First-principles data

When CaCu5-type Cu5Sr is calculated with r²SCAN, the cell volume per atom is 15.7 Å3/atom. In the lab, it shows a volume of 16.21 Å³/atom (diffraction).

When ScInN2 (I41/amd) is calculated with PBEsol, the cell volume per atom is 11.9 Å3/atom.

When ScAlO3 (C2/m) (-0.8% biaxial strain in the (001) plane) is calculated with MACE-MPA-0 (machine-learned potential), the cell volume per atom is 11.4 Å3/atom. Measurements on unstrained ScAlO3 (Pnma) find a volume of 9.30 Å³/atom (293 K, diffraction).

We ran PBEsol on BaPtSi3 (I4mm) (-0.5% uniaxial strain parallel to [001]) and found that its cell volume per atom is 19.1 Å3/atom.